DFT results

ZrCoZn₄ (No. 51) by HSE → DOS near EF (about ±0.4 eV) 0.338 states/eV per atom
β-HCoO₂ by HISS → computed bandgap energy 5.2 eV
Ca₃AuAl₃Ge₂ (No. 157), neutral calcium-site vacancy, 27-atom cell by r²SCAN → DOS near EF (about ±0.4 eV) 0.272 states/eV per atom
(1 1 0)-oriented YTaN₂O surface (No. 26), 6.3 Å film by r²SCAN → computed bandgap energy 2.5 eV; vs measured: bulk YTaN2O (alloy, Pnma): band gap = 2.1 eV (diffuse reflectance)
Cs₄RuO₄ (No. 87) by HISS (remark: not the ground state) → magnetization M 0.2 μB per atom
Zr₂C (No. 166) by r2SCAN+rVV10 → formation enthalpy -0.8 eV per atom
NbCo (P63/mmc), neutral Nb vacancy (16-fold site), 36-atom cell, Nb-rich by MS1 (remark: doubtful: it includes the strain energy of another functional's geometry) → defect formation energy 2.9 eV
(112̄0)-oriented La₅NS₄ surface (No. 166), 6.0 Å film by PET-OMat-S (machine-learned potential) → γ_surf 0.9 J/m^2
(0 1 0)-oriented ScTi₂N₂ surface (No. 71), 6.2 Å film by MS1 → WF 3.0 eV
(1 1 0)-oriented YHf₄Ru₅ surface (No. 123), 6.9 Å film by PET-OMAD-S (machine-learned potential) → γ_surf 2.2 J/m^2
(101̄0)-oriented Cd₂HgO₃ surface (No. 166), 4.9 Å film by DFT-LDA (remark: doubtful: it includes the strain energy of another functional's geometry) → γ_surf 1.3 J/m^2
MnPdP (No. 129), neutral palladium-site vacancy, 24-atom cell, from the pure elements by r²SCAN → defect formation energy 1.1 eV
PbCd₅S₃Te₃ (No. 8), neutral sulfur antisite on the tellurium site (next to 4 Cd), 36-atom cell, from the pure elements by r2SCAN+rVV10 → defect formation energy -0.4 eV
CdZn5S6 (Cm), neutral Zn vacancy (site 4 of 5), 24-atom cell by HSE → computed largest energy gap near the Fermi level 2.385 eV, computed energy separation between the highest filled and lowest empty states 0.000 eV, net spin magnetisation per cell 1.999 μB, largest on-site spin moment 0.339 μB
(112̄0)-oriented Ag₂Al₇ surface (No. 162), 7.6 Å film by optB88-vdW → WF 4.1 eV
BaAl₄O₇ (No. 31) by HLE17 → computed largest energy gap near the Fermi level 5.647 eV, computed energy separation between the highest filled and lowest empty states 5.647 eV
MgAgSn (No. 216), neutral magnesium antisite on the silver site, 24-atom cell by GGA-PBEsol → DOS near EF (about ±0.4 eV) 0.329 states/eV per atom
Hf₂ZrSnS₈ (No. 12) by HSE06+D3(BJ) → computed bandgap energy 1.5 eV
ordered BaMg₀.₅Zn₁.₅Si₂ (No. 115) by HISS+SOC → DOS near EF (about ±0.4 eV) 0.171 states/eV per atom
AuGeP2 (I-42d) by HSE → DOS near EF (about ±0.2 eV) 0.415 states/eV per atom
RbCuCl3 (I4/mmm), neutral Cl-on-Cu antisite (4-fold site), 30-atom cell by r²SCAN (remark: doubtful: the cells may be in different spin or electronic states, so their differences needn't come from the stated change) → computed largest energy gap near the Fermi level 1.681 eV, computed energy separation between the highest filled and lowest empty states 0.159 eV
Mg₂Sc₃Ni₃ (No. 193) by TASK → DOS near EF (about ±0.4 eV) 0.703 states/eV per atom
Pd₇ZnAs₂Te₂ (No. 139) by vdW-DF-C09 → DOS near EF (about ±0.4 eV) 0.407 states/eV per atom
BaHfSe₃ (No. 63) by HSE → formation enthalpy -1.8 eV per atom